Simulation summary

In the lab, Li3P (P63/mmc) shows a volume of 14.63 Å³/atom (167 K, diffraction). r2SCAN predicts that hexagonal Li3P (space group P63/mmc) has a V/N of 14.6 A^3/atom.
r2SCAN gives the (010) face of YCo2NiZn2 intermetallic (space group Cmmm, no. 65) a surface formation energy of 1.66 J m⁻².
HSE06+D3 gives the lanthanum niobium fluoride LaNbF7 (space group P2_1, no. 4) (remark: the magnetic order is undecided) a magnetic moment of 0.00 Bohr magnetons per atom.
r2SCAN predicts that PrCoCH (space group P4_2/mmc, no. 131) has a V/N of 12.7 A^3/atom.